Calculations on a (11-20)-oriented rhombohedral In2PBi surface in R3m, rhombohedral (4.4 Å slab) with PBE yield a conduction band minimum below the vacuum level of 3.34 eV. Calculations on a slab model of the (001) surface of Cu (copper) (about 14 Å thick, with palladium in place of the outermost copper) with WC yield a calculated Eg of 0.00 eV. With PBE, we obtain for an As atom occupying a Si lattice site (As_Si) (site 2 of 7) in monoclinic tin silicide Sn5Si7 in Cm, monoclinic (x_As = 14.3%) a density of states N(E) averaged over approximately EF ± 0.4 eV of 0.252 states/eV per atom. Calculations on a slab model of the (001) surface of strontium vanadium oxide Sr2VO4 (about 13 Å thick, with lead in place of the outermost strontium) with r2SCAN yield a total magnetic moment per atom of 0.14 μ_B/atom. With PBEsol, we obtain for Al3P2As in Imm2 a V/N of 21.2 Å³ per atom. With HSE06@PBE, we obtain for a nanosheet of rhombohedral B2O3 (boric oxide) in R-3c, rhombohedral (2L) a calculated Eg^dir of 7.472 eV. With r²SCAN+rVV10, we obtain for a sheet of Ge2SeTe in Pmc21 (2 layers) (remark: doubtful: the cells may differ in a second way, such as a distortion that only some of them made, so their differences needn't come from the stated change) an average spacing between adjacent layers of 6.049 Å. Calculations on the (010) surface of Co3Al4 in Cm (6.8 Å film) with LDA yield a workfunction of 4.13 eV. With r²SCAN+D3(BJ)-ATM, we obtain for the neutral O vacancy (V_O) (site 4 of 5) in triclinic potassium lithium niobium oxide KLi4NbO5 in P-1, triclinic (pure-element reservoirs, 44-atom supercell) (remark: doubtful: it includes the strain energy of another functional's geometry) a defect formation energy of 6.55 eV. With PBE, we obtain for HfTiSi4 in Amm2 an a-axis lattice constant of 3.618 Å, a unit cell dimension b of 3.613 Å, a unit-cell parameter c of 14.14 Å, a crystallographic density Dx of 6.086 g/cc, a mean distance to the closest neighbouring atom of 2.538 Å and a shortest nearest-neighbor distance of 2.409 Å. With PBEsol, we obtain for the neutral Nb vacancy (V_Nb) in orthorhombic perovskite rubidium niobate (30 atoms/cell) a M_tot per cell of 1 μ_B and a largest atomic spin magnetic moment of 0.309 μ_B. With r2SCAN, we obtain for GaInO3 in R32 a V/N of 11.1 Å³ per atom. When GaInO3 (P63/mmc) is measured, the volume is 11.42 Å³/atom (diffraction).